Calculated properties

At the r2SCAN level, La3Mg3PdGe2 in P-62m shows a volume of 24.6 Å³/atom. At the r2SCAN level, Ti2TaC in C2/m shows a volume of 14.6 Å³/atom. According to r2SCAN+U+rVV10, Ag2VO(SO4)2 in Cc has a volume of 12.6 Å³/atom. At the r2SCAN+rVV10 level, Hf2GeO5 in Pnma (no spin) shows a volume of 12.6 Å³/atom. According to r2SCAN, Sr2Al2O5 in P-1 has a volume of 14.7 Å³/atom. At the HSE06 level, rhombohedral bismuth iron oxide shows a volume of 12.6 Å³/atom. In experiments on it, the volume is 12.36 Å³/atom (296 K, diffraction). At the r2SCAN+U level, CrVWO6 in P-421m shows a volume of 10.5 Å³/atom. At the r2SCAN+U level, SrYCuFeO5 in P4mm shows a volume of 12.4 Å³/atom.